First-principles data

a (110)-oriented B1 cesium chloride surface (14.6 Å slab) was studied in DFT-PBEsol, where its ionization potential equals 5.5 eV. In the lab, CsCl (Pm-3m) shows an ionisation energy of 7.71 eV (photoelectric threshold).
A two-dimensional crystal of WMoSe2Te2 [Cm] (1L) was studied in HSE06@PBE, where its ionization potential equals 5.0 eV.
a (001)-oriented C49-titanium disilicide surface (8.9 Å slab) was studied in DFT-PBEsol, where its mean nearest-neighbour distance equals 2.465 angstrom, its film thickness (nucleus to nucleus) equals 7.339 angstrom and its separation of the closest pair of atoms equals 2.368 angstrom.
VNiSi [F-43m] was studied in MACE-MPA-0 (machine-learned potential), where its Hill-averaged shear modulus G_H equals 61.03 GPa, its VRH Young's modulus equals 163.3 GPa, its elastic modulus C11 equals 228.8 GPa, its elastic modulus C12 equals 136.9 GPa, its elastic modulus C44 equals 73.82 GPa and its ν_VRH equals 0.338.
A neutral interstitial H atom in 2H-germanium (36-atom cell, chemical potentials of the pure elements) was studied in optB86b-vdW (remark: doubtful: it includes the strain energy of another functional's geometry), where its formation energy E_f equals 1.6 eV.
Sr3In [Fm-3m] was studied in RPBE, where its ΔE_f equals -0.2 eV atom⁻¹.
epsilon-tungsten semicarbide was studied in rSCAN, where its average DOS within approximately ±0.4 eV of the Fermi level equals 0.539 states/eV per atom.
Within DFT-PBE, the (100) surface of TiVO4 [Pmn21] (8.7 Å film) is found to have an average DOS within approximately ±0.2 eV of the Fermi level of 0.248 states/eV per atom, a spin polarization around the Fermi energy of 73.66 % and a largest on-site spin moment of 0.855 μ_B.
Within DFT (LDA), a (111)-oriented Ti3Sn surface [Pm-3m] (9.6 Å slab) is found to have a calculated band gap E_g of 0.0 eV.
Zr5C2N3 [R-3m] was studied in PET-OMat-S (machine-learned potential), where its ΔE_f equals -1.5 eV atom⁻¹.
A S-on-Se substitution (next to 1 Bi and 2 Sb) in a sheet of BiSbSe2Te (1-in-8 replacement) was studied in DFT (LDA), where its calculated largest energy gap near the Fermi level equals 0.839 eV and its calculated ε(lowest unoccupied) − ε(highest occupied) equals 0.839 eV.
NiCo2S4 [Fd-3m] was studied in MS2, where its average DOS within approximately ±0.4 eV of the Fermi level equals 0.542 states/eV per atom.
a (010)-oriented TaNbAl6 surface [C2/m] (5.7 Å slab) was studied in DFT (r2SCAN), where its average DOS within approximately ±0.2 eV of the Fermi level equals 0.526 states/eV per atom.
A neutral Ga-site vacancy (site 1 of 2) in γ-gallium(II) selenide (-1% biaxial (0001) strain, 28-atom supercell, Ga-rich conditions) was studied in PBE+D3(BJ), where its formation energy E_f equals 2.6 eV.
The (110) surface of TiNb [I41/amd] (6.8 Å film) was studied in MACE-MPA-0 (machine-learned potential), where its surface formation energy equals 1.8 J/m^2.
TiZrSn2S8 [C2/m] was studied in PET-OMat-S (machine-learned potential), where its volume per atom equals 23 A^3/atom.
Within DFT-PBEsol, a P-on-S substitution in platinum monosulfide [P4_2/mmc] (-0.75% biaxial strain in the (001) plane, 1/16 doping) is found to have a cell length a of 3.449 angstrom, a lattice constant c of 6.133 angstrom, an avg. dopant–NN distance (4 neighbors) of 2.289 angstrom and a volume change per atom of 0.431 %.
SiO2 [Cc] was studied in HSE06@PBE, where its calculated band gap E_g equals 7.4 eV. In the lab, SiO2 (P3221) shows an optical gap of 8.5 eV (the onset of absorption, not the exciton's peak, at 80 K, by optical absorption, on a single crystal).
Within DFT-PBEsol, a Mg-on-Ga substitution in gallium(III) nitride [Cmc2_1] (-1.2% biaxial strain in the (11-20) plane, 1/16 doping) (remark: doubtful) is found to have a total magnetization of the cell of 0.250 μ_B and a largest on-site spin moment of 0.022 μ_B.
thortveitite-type manganese(II) pyrophosphate was studied in DFT (r2SCAN) (remark: not the ground state), where its net spin moment equals 0.9 μ_B/atom.
Within PET-OMat-S (machine-learned potential), CoRhCu2Al8 [P422] is found to have a volume per atom of 15 A^3/atom.
Ti3VO8 [C2/m] was studied in DFT (r2SCAN) (remark: doubtful: it includes the strain energy of another functional's geometry), where its ΔE_f equals -3.1 eV atom⁻¹.
Mo4Se3Te5 [Cm] was studied in rVV10, where its cell length a equals 28.48 angstrom, its b-axis lattice constant equals 3.507 angstrom, its lattice constant c equals 6.067 angstrom and its interaxial angle β in the conventional cell equals 101.5 deg.
a (11-20)-oriented aluminum monoxycarbide surface [P-6m2] (3.4 Å slab) was studied in HSE06@PBE, where its calculated band gap E_g equals 3.2 eV.